Compound; Space group; Method; Remark; net magnetization [μB per atom]; lab value
trirutile cobalt antimonate; -; LAK; in its own antiferromagnetic order; 0.0; -
holmium manganite (HoMnO3); P63cm, no. 185; DFT-PBEsol; "in its own antiferromagnetic order; 4f moments left out"; 0.0; -
spinel magnesium chromite; -; SCAN; in its own antiferromagnetic order; 0.0; -
Au2Zr; I4/mmm, no. 139; rev-vdW-DF2; -; 0.0; -
Cr3Si-type triniobium aluminide; -; DFT (r2SCAN); -; 0.0; -
cesium tetrachlorocuprate (Cs2CuCl4); Pnma, no. 62; AM05; in its own antiferromagnetic order; 0.0; Cs2CuCl4 (tetragonal layered, I4/mmm): saturation moment per atom = 0.1557 μB (in the basal plane, 2 K, SQUID magnetization)
AgGdGe; P-62m, no. 189; vdW-DF3-opt2; -; 2.3; -
nickel sulfate (NiSO4); Cmcm, no. 63; PBE+U; in its own antiferromagnetic order; 0.0; -
rubidium iron molybdate (RbFeMo2O8); P-3m1, no. 164; DFT-PBEsol; in its own antiferromagnetic order; 0.0; -
Al2Fe3Si4; Cmcm, no. 63; rev-vdW-DF2; -; 0.0; -
potassium red bronze (KMo3O9); -; r²SCAN+D3; -; 0.0; -
C6Cr23; Fm-3m, no. 225; B3LYP; -; 0.1; -